At the HSE level, Au2GeSb (11-20) (space group R-3m) (5.9 Å slab) shows a workfunction of 4.7 eV.
At the SCAN+rVV10 level, a thin (10-10)-oriented layer of BaO (approx. thickness 8 Å, Pb instead of the outermost Ba) shows an ionisation energy of 4.7 eV.
According to HSE, a tin-on-cobalt substitution (Sn_{Co}) in Co2AlSi2 (space group P-3m1) (site fraction 1/12) has a substitutional energy of 3.9 eV.
According to PET-OMAD-S (machine-learned potential), Pt8PdCu2 (space group C2/m) has a G_VRH of 65.57 GPa, an aggregate Young's modulus Y (VRH) of 180.4 GPa, a ν (Hill average) of 0.376, a polycrystalline longitudinal sound velocity of 4.180 km s⁻¹, a polycrystalline shear wave velocity of 1.864 km s⁻¹ and a θ_D from elastic constants of 257.6 K.
According to HSE, an arsenic-on-silicon substitution (As_{Si}) (10-fold site) in MoSi2 (space group Pnma) (site fraction 1/16) has a density of states within about 0.4 eV of the Fermi energy of 0.093 states/eV per atom.
At the rVV10 level, a selenium-on-oxygen substitution (Se_{O}) (site 2 of 4) in BiIO4 (space group Pca21) (site fraction 1/16) shows a substitutional energy of 2.9 eV.
According to r²SCAN, the (100) surface of K2NaCdF6 (space group I4/m) (6.0 Å film) has an average nearest-neighbor distance of 2.198 Å, a geometric slab thickness excluding atomic radii of 5.286 Å and a minimum interatomic distance of 2.054 Å.
According to LDA (VWN), MgBrAt (space group C2/m) has an electron effective mass of 0.20 mₑ.
At the r²SCAN level, Au8Al (space group I4/mmm) shows a density of states within about 0.2 eV of the Fermi energy of 0.277 states/eV per atom.
According to r²SCAN, a silicon-on-arsenic substitution (Si_{As}) (site 4 of 4) in Ga7AlP4As4 (space group P3m1) (site fraction 1/12) has a calculated widest DOS gap near the Fermi level E_F of 0.987 eV and a calculated highest occupied to lowest unoccupied eigenvalue gap of 0.000 eV.
At the HISS level, the (110) surface of Pd7SnP2 (space group Fmmm) (7.9 Å film) shows a workfunction of 4.7 eV.
According to SCAN+rVV10, a selenium-on-oxygen substitution (Se_{O}) (6-fold site) in Li7TaO6 (space group R3) (site fraction 1/24) has a calculated widest DOS gap near the Fermi level E_F of 3.828 eV and a calculated highest occupied to lowest unoccupied eigenvalue gap of 3.828 eV.
According to PET-OMat-S (machine-learned potential), Cs3Ag2Cl3Br2 (space group I4/mmm) has a C11 of 9.53 GPa, a C12 of 25.52 GPa, a C13 of 9.37 GPa, a C33 of 30.78 GPa and a C44 of 3.63 GPa.
At the r2SCAN+rVV10 level, double perovskite Sr2CoWO6 (space group I4/m) (remark: not the ground state) shows a largest atomic spin magnetic moment of 2.626 μB. In experiments on Sr2CoWO6 (P21/c), the ordered moment is 2.35 μB (powder, for Co, 4 K, neutron diffraction).
According to GGA-PBEsol, ZnVO3 (space group Cmcm) (remark: doubtful) has an orientationally averaged effective hole mass (harmonic average) of 8.426 mₑ.
At the GGA-PBEsol level, In2PAs (11-20) (space group P-6m2) (5.8 Å slab) shows a workfunction of 5.1 eV.
At the PET-OMat-S (machine-learned potential) level, Mg3Y2Co2 (space group Cmmm) shows a bulk modulus B of 48 GPa.
According to rev-vdW-DF2, a two-dimensional (2D) nanosheet of CoSbS3 (space group C2/m) (thickness 1 layer) has an electron affinity of 5.1 eV.
According to WC, LaPd4Ge2 (001) (space group P42/mnm) (5.9 Å slab) (remark: doubtful: it includes the strain energy of another functional's geometry) has a surface energy γ of 1.6 J/m².
At the r²SCAN level, cubic ZrAl3 shows a lattice parameter a of 4.083 Å. In the lab, ZrAl3 (Pm-3m) shows a = 4.05 Å (L12 (Cu3Au type), metastable phase).
At the r²SCAN level, Sc7Ga5Ge6O30 (space group P1) shows an electron effective mass of 0.42 mₑ.
According to HSE, an antimony-on-silicon substitution (Sb_{Si}) (site 3 of 3) in Co2Ni3Si10 (space group I4/mmm) (x_Sb = 5%) has a density of states within about 0.4 eV of the Fermi energy of 0.126 states/eV per atom.
According to r²SCAN, a neutral vacancy on the boron sublattice (V_{B}) in Mg2ZnBN3 (space group P63/mmc) (cell size N_atoms = 42) has a total magnetic moment per cell of 1 μB and a largest atomic spin magnetic moment of 0.273 μB.
At the r2SCAN+D3(BJ)-ATM level, a neutral vacancy on the oxygen sublattice (V_{O}) (3-fold site) in CaTiO3 (space group Imma) (relative to the pure elements, supercell of 40 atoms) shows a ΔE_f of 6.0 eV.
At the SG4 level, anti-CdCl2-type Y2C (11-20) (8.9 Å slab) shows a density of states within about 0.2 eV of the Fermi energy of 1.048 states/eV per atom.
According to HSE, LaY5Sn3N2 (space group Imm2) (remark: doubtful: it includes the strain energy of another functional's geometry) has a formation energy from the elements of -1.2 eV per atom.
At the PET-OMat-S (machine-learned potential) level, Mg2Zn3SSe4 (space group R3m) shows a C44 of 17.45 GPa, a ν (Hill average) of 0.316, a polycrystalline longitudinal sound velocity of 4.463 km s⁻¹, a polycrystalline shear wave velocity of 2.313 km s⁻¹ and a θ_D from elastic constants of 266.5 K.
According to r²SCAN, the (100) surface of RbCl3 (space group P-1) (16.5 Å film) has a surface energy γ of 0.1 J/m².
At the GGA-PBEsol level, HfZr3Pd2 (space group P4mm) shows a density of states within about 0.2 eV of the Fermi energy of 0.685 states/eV per atom, a G_VRH of 54.83 GPa, an aggregate Young's modulus Y (VRH) of 145.4 GPa, a C11 of 218.2 GPa, a C12 of 99.59 GPa and a C13 of 114.2 GPa.
At the HSE level, a neutral copper-on-cobalt antisite (Cu_{Co}) in CoCuAl6 (space group Pmmm) (cell size N_atoms = 32) shows a density of states within about 0.4 eV of the Fermi energy of 0.346 states/eV per atom.
According to GGA-PBEsol, a neutral gold self-interstitial (Au_{i}) in Y2Pt3AuAl4 (space group P-4m2) (relative to the pure elements, supercell of 30 atoms) (remark: doubtful: a label or description may not fit the structure that was computed) has a ΔE_f of 1.4 eV.
According to GGA-PBEsol, a sheet of SrS2O6 has an ionisation energy of 8.1 eV.